## NaMgAu<sub>2</sub>In<sub>2</sub> in #164
DFT (r2SCAN) results
D<sub>calc</sub>: 8.835 g cm⁻³
average nearest-neighbour interatomic distance: 2.876 angstrom
unit cell dimension a: 4.745 angstrom
lattice parameter c: 6.466 angstrom
⟨d<sub>NN</sub>⟩ (Na site, 14-fold coordination): 3.229 angstrom

## Zr2AgAl in P4/mmm, +1% uniaxial strain along [110]
EAM (force field) results
remark: without LO-TO splitting
top zone-centre optical mode: 233 cm-1

## Ta<sub>3</sub>AsP<sub>2</sub> in #187
r2SCAN+SOC results
DOS near E<sub>F</sub> (about ±0.2 eV): 0.136 states/eV per atom

## ordered GaP<sub>0.6</sub>As<sub>0.4</sub> in #5
hybrid DFT (HSE06) results
computed energy gap: 2.16 eV
observed: GaP0.6As0.4 (alloy, F-43m): band gap = 2.1 eV (300 K)

## ordered MgSe<sub>0.4</sub>S<sub>0.2</sub>Te<sub>0.4</sub> in #8
PET-MAD-S 1.6 (machine-learned potential) results
mean atomic volume: 28.2 A^3/atom

## Y<sub>2</sub>BiSbO<sub>8</sub> in #65
DFT (r2SCAN) results
ΔH<sub>f</sub>: -2.40 eV per atom

## CaNiZnAl<sub>2</sub> in #107, constrained to the SrNiZnAl<sub>2</sub> lattice
DFT (PBEsol) results
DOS near E<sub>F</sub> (about ±0.2 eV): 0.589 states/eV per atom

## ordered ZrPtSn<sub>0.5</sub>Si<sub>0.5</sub> in #160
WC results
computed energy gap: 1.08 eV

## Ti6ZnSn in Pm-3
PET-OMAD-S (machine-learned potential) results
polycrystalline longitudinal sound velocity: 5.431 km/s
S-wave velocity of the polycrystalline material: 2.894 km/s
θ<sub>D</sub> from elastic constants: 379.2 K

## Fe2AlGaGe2 in P4mm
HISS results
mean atomic volume: 13.8 A^3/atom

## ordered Cd<sub>0.8</sub>Hg<sub>0.2</sub>S<sub>0.2</sub>Se<sub>0.8</sub> in #160, biaxially strained by +1.6% in the (0001) plane
DFT (PBEsol) results
E(ε) − E(0): 3.800 meV/atom
average in-plane stress (σ<sub>xx</sub> + σ<sub>yy</sub>)/2 (tensile > 0): 1.371 GPa

## Bi<sub>3</sub>FeO in #221
TPSS results
remark: not the ground state; doubtful
total magnetic moment per atom: 0.47 Bohr magnetons per atom

## ScPb<sub>2</sub>TaO<sub>6</sub> in #38
DFT (PBEsol) results
bulk modulus B<sub>0</sub>: 121 GPa

## HgCd<sub>2</sub>S<sub>2</sub>Se in #44
PET-OMAD-S (machine-learned potential) results
remark: without LO-TO splitting
top zone-centre optical mode: 269 cm-1

## LiHfRhPb in #216
DFT-LDA results
remark: without LO-TO splitting
top zone-centre optical mode: 376 cm-1

## Pt5Si in P-1
HSE12s results
DOS near E<sub>F</sub> (about ±0.4 eV): 0.541 states/eV per atom

## YCoC<sub>2</sub> in #38
DFT-LDA results
mean atomic volume: 11.4 A^3/atom

## CuGeSbTe in #160
DFT (r2SCAN) results
lowest optical phonon frequency at Γ (imaginary shown as negative): 42.84 cm-1

## Mn (manganese) in #166, biaxially strained by +2% in the (0001) plane
DFT (r2SCAN) results
remark: without LO-TO splitting
top zone-centre optical mode: 288 cm-1

## TiNbCN in #164, constrained to the TiMoCN lattice
AM05 results
DOS near E<sub>F</sub> (about ±0.2 eV): 0.406 states/eV per atom

## Sc<sub>3</sub>Ru<sub>2</sub>Al in #123
DFT (PBEsol) results
stiffness matrix element C33: 157.2 GPa
stiffness matrix element C44: 60.67 GPa
direction-averaged Drude plasma frequency: 5.157 eV
intraband plasma energy for polarisation parallel to the basal plane: 5.471 eV
c-axis Drude plasma frequency: 4.461 eV
direction-averaged ρλ: 11.23 10⁻¹⁶ Ω m²

## TaRh2 in P63/mmc
hybrid DFT (HSE06) results
computed energy gap: 0.00 eV

## V<sub>2</sub>NbMoC<sub>3</sub> in #160
r2SCAN+D3(BJ)+SOC results
DOS near E<sub>F</sub> (about ±0.2 eV): 0.520 states/eV per atom

## wurtzite gallium arsenide
HISS results
lowest optical phonon frequency at Γ (imaginary shown as negative): 66.24 cm-1